Computed values

trigonal Ca2 Mg1 S3 (P-3m1)
functional: r2SCAN
ΔH_f: -2.17 eV per atom

rhombohedral MgSiN2 (magnesium silicon nitride) (R-3m)
functional: vdW-DF2
ΔH_f: -0.55 eV per atom

rhombohedral Ag4 Ca1 Sb2 (R-3m)
functional: PET-OMAD-S (machine-learned potential)
ΔH_f: -0.29 eV per atom

rhombohedral Al1 B1 Ga3 N5 (R3m)
functional: PET-MAD-S 1.6 (machine-learned potential)
ΔH_f: -0.77 eV per atom

tetragonal Pt2 Rh1 Y1 Zr2 (I4mm)
functional: r2SCAN
ΔH_f: -1.03 eV per atom

BaZrO3 (P63/mmc)
functional: PBEsol
ΔH_f: -3.32 eV per atom
experiment: BaZrO3 (Pm-3m): formation enthalpy = -1780 kJ/mol, or -3.689 eV/atom (298 K, Barin's thermochemical tables)

trigonal Cd1 Pb1 S3 Sn1 (P3m1)
functional: SevenNet-0 (machine-learned potential)
ΔH_f: -0.48 eV per atom

trigonal As2 Cu1 Ni1 (P-3m1)
functional: RPA@r2SCAN
ΔH_f: -0.15 eV per atom

trigonal C2 In2 Mn3 V1 (P3m1)
functional: r2SCAN
ΔH_f: -0.19 eV per atom

orthorhombic Al1 Pt1 (Pnma)
functional: HSE06
ΔH_f: -1.12 eV per atom
experiment: Al1 Pt1 (P213): formation enthalpy = -47.95 kcal/mol (298 K)

GaRh3 (I4/mmm)
functional: optB88-vdW
ΔH_f: -0.30 eV per atom

cubic Al1 Au6 Mg1 (Fm-3m)
functional: PET-OMat-S (machine-learned potential)
ΔH_f: -0.31 eV per atom